{"compound": "hexagonal MgZrTe2", "space_group": "P6_3/mmc", "system": "at a pressure of 0.5 GPa", "method": "MS2", "volume [Å³/atom]": 25}
{"compound": "trigonal Au7Ag2", "space_group": "P-31m", "method": "HSE", "volume [Å³/atom]": 18}
{"compound": "monoclinic Fe2Pd2Ni5", "space_group": "C2/m", "system": "+1.5% isotropic strain within the (010) plane", "method": "SevenNet-l3i5 (machine-learned potential)", "volume [Å³/atom]": 12}
{"compound": "tetragonal SrAg4", "space_group": "I4/mmm", "system": "-0.8% isotropic strain within the (100) plane", "method": "AM05", "volume [Å³/atom]": 23}
{"compound": "rhombohedral ZnTe", "space_group": "R-3m", "method": "PET-OMAD-S+D3(BJ) (machine-learned potential)", "volume [Å³/atom]": 25, "observed": "ZnTe (F-43m): volume 28.08 Å³/atom (diffraction)"}
{"compound": "cubic Ti3SnO", "space_group": "Pm-3m", "method": "SevenNet-0 (machine-learned potential)", "volume [Å³/atom]": 15}
{"compound": "LiSbS2", "space_group": "Pnma", "method": "MACE-MPA-0+D3(BJ) (machine-learned potential)", "volume [Å³/atom]": 21}
{"compound": "tetragonal CdGeP2", "space_group": "P-4m2", "method": "SevenNet-l3i5 (machine-learned potential)", "volume [Å³/atom]": 23, "observed": "CdGeP2 (I-42d): volume 22.15 Å³/atom (diffraction)"}
{"compound": "tetragonal Ca2NbO4", "space_group": "I4/mmm", "method": "HSE", "volume [Å³/atom]": 13}
{"compound": "tetragonal Au8Ag", "space_group": "I4/mmm", "system": "-1% uniaxial deformation along [110]", "method": "GGA-PBEsol", "volume [Å³/atom]": 17}
{"compound": "Sn3SeTe2", "space_group": "P-3m1", "system": "+1% uniaxial strain along [0001]", "method": "vdW-DF3-opt2", "volume [Å³/atom]": 31}
{"compound": "tetragonal Ba2Pd4AuBi3", "space_group": "P-4m2", "method": "optPBE-vdW", "volume [Å³/atom]": 26}
{"compound": "trigonal ordered Sc4.5Al1.5N", "space_group": "P-3m1", "system": "at a pressure of 8 GPa", "method": "GGA-PBEsol", "volume [Å³/atom]": 17}
{"compound": "Co5CuAg6", "space_group": "Cmmm", "method": "EAM (force field)", "volume [Å³/atom]": 14}
{"compound": "hexagonal MgS", "space_group": "P6_3mc", "method": "PET-OMat-S (machine-learned potential)", "volume [Å³/atom]": 23, "observed": "MgS (Fm-3m): volume 17.61 Å³/atom (diffraction)"}
{"compound": "orthorhombic NdCo2Cd", "space_group": "Pmma", "method": "GGA-PBEsol", "volume [Å³/atom]": 18}